Simulation summary

| formula | space group | functional | formation enthalpy [eV per atom] | experiment |
|---|---|---|---|---|
| SmBi₂TiNbO₉ | P2₁ | HSEsol | -2.6 | - |
| CaRhBi | Pnma | PBEsol | -0.6 | - |
| ScPtGe | Pnma | r2SCAN+rVV10 | -1.2 | - |
| Hg₂TeO₄ | C2/c | r2SCAN+rVV10 | -0.8 | - |
| SnMoO₄ | I4₁md | HSEsol | -1.8 | - |
| NiPt₃O₆ | Pbam | r2SCAN+U | -0.8 | - |
| Bi3ScSe6 | P21/m | r2SCAN+rVV10 | -0.7 | - |
| PdZrF₆ | R-3 | r2SCANh | -3.1 | - |
| Zn₄Te₃S | P-43m | r2SCAN+rVV10 | -0.6 | - |
| Hf₆Sn₂O | P4/mnc | r2SCAN | -0.8 | - |
| Sr2PdIn3 | P3m1 | r2SCAN | -0.6 | - |
| Sr3Zn3Al | Cmcm | r2SCAN | -0.2 | - |
| Na₂CdIn | Pmma | r2SCAN | -0.2 | - |
| Ag2HgGeTe3S | Cm | r2SCAN+rVV10 | -0.1 | - |
| Mg2Pb | P-62m | r2SCAN | -0.1 | Mg2Pb (CaF2 type (C1), Fm-3m): formation enthalpy -50.1 kJ/mol (298 K) |
| Ca₂Sc₂Sn₂O | I4/mmm | r2SCAN | -1.6 | - |
| LaRh₃Sb₂ | C2/m | r2SCAN | -0.8 | - |
| Zr2ZnAs | P4/nmm | r2SCAN | -0.4 | - |
| CaCd₃O₄ | Cmmm | r2SCAN | -1.8 | - |
| Ti3CO2 | Fddd | r2SCAN | -2.2 | - |
| ZrTe₂O₈ | C2/c | r2SCAN | -1.7 | - |
| Hf₂CS MAX phase | - | r2SCAN | -1.5 | - |
| CaCdZn₂Se₄ | I-4 | r2SCAN+rVV10 | -1.1 | - |
| Mg₂Hg₂OF₆ | Fd-3m | r2SCAN | -2.7 | - |
| AuCN | P6mm | rev-vdW-DF2 | 0.4 | - |
| Cd₄TeSeS₂ | I-4 | HSE06 | -0.7 | - |
| KBrO₄ | I4₁/a | HSE06 | -0.3 | KBrO4 (Pnma): formation enthalpy -0.4973 eV/atom (298 K) |
| Lu₆PtBi₂ | P-62m | r2SCAN | -0.8 | - |
| K₅ThF₉ | Cmc2₁ | r2SCAN+rVV10 | -3.5 | - |
| wurtzite GaN | P63mc | r2SCAN | -0.6 | formation enthalpy -160 kJ/mol, or -0.81 eV/atom (298 K, thermochemical tables) |
| Pr₂TiO₅ | Pnma | r2SCAN | -3.6 | - |
| MnFeGa₂ | I4/mmm | r2SCAN+rVV10 | -0.2 | - |